First-principles data

## Ag6InBi (Pmm2)
DFT (r2SCAN) results
density of states within about 0.2 eV of the Fermi level: 0.298 states/eV per atom

## GeSi3 (P3m1), +1.6% uniaxial strain along [0001]
GW (G0W0@PBE) results
computed band gap: 0.89 eV

## Sc2InGaO6 (P-3m1), +1% biaxial strain in the (0001) plane
DFT (PBEsol) results
energy relative to the unstrained cell: 2.742 meV/atom
mean in-plane stress, positive in tension: 3.834 GPa

## WMoS2Se2 (P3m1), +2% biaxial strain in the (0001) plane
GFN1-xTB (tight binding) results
computed band gap: 0.15 eV
measured: WMoS2Se2 (alloy, P63/mmc): optical gap 1.74 eV (nanostructure, UV-Vis absorbance)